Calculated properties

| formula | space group | case | theory | calculated band gap [eV] | measured |
|---|---|---|---|---|---|
| monoclinic Al₂InN₃ | Cm | +1% biaxial strain in the (010) plane | PBE0@PBE | 3.3 | - |
| rhombohedral BaO₃Ti | - | +3% biaxial strain in the (0001) plane, other dimensions held | WC | 2.5 | unstrained BaO3Ti (perovskite, P4mm): band gap = 3.3 eV (approximate) |
| orthorhombic AgTeTl | Pnma | - | r²SCAN | 0.9 | - |
| rhombohedral CdO₆SnTi₂ | R3 | - | GGA-PBEsol | 1.4 | - |
| hexagonal ordered Na₀.₅Li₀.₅S | P6₃/mmc | - | GGA-PBE | 0.9 | - |
| InGaPAs | I212121 | -0.5% uniaxial strain along [010] | GGA-PBEsol | 0.4 | - |
| L10 PdPt | P4/mmm | - | r²SCAN | 0.0 | - |
| A-type O₃Sc₂ | - | - | GLLB-SC | 6.4 | O3Sc2 (Ia-3): band gap = 5.7 eV |
| trigonal Ga₂Pb₂S₅ | P-3m1 | - | r²SCAN | 0.0 | - |
| ZB AsGa | - | - | GW (G₀W₀@PBE) | 0.6 | band gap = 1.43 eV (zincblende) |
| cubic perovskite CoO₃Sr | Pm-3m | -2.4% biaxial strain in the (001) plane | HSE | 0.0 | - |
| hexagonal Cl₃CsNi | P6₃/mmc | +1.2% uniaxial strain along [0001] | r2SCANh | 3.7 | unstrained Cl3CsNi (P63/mmc): optical gap = 3.51 eV (powder, diffuse reflectance) |
| tetragonal ordered Mg₀.₂₅Zn₀.₇₅O | I-42m | -1.5% biaxial strain in the (001) plane | HSE06@PBE | 3.0 | Mg0.25Zn0.75O (alloy, P63mc): band gap = 3.83 eV (film, optical absorption) |
| CoNi2B3 | C2/m | at 1.5 GPa | r²SCAN | 0.0 | - |
| rock-salt CaO | Fm-3m | - | DFT-LDA | 3.5 | band gap = 6.9 eV (direct, optical) |
| CoS2 | Pa-3 | no spin | r²SCAN | 0.0 | CoS2 (Pa-3): band gap = 0 eV (a metal, no gap) |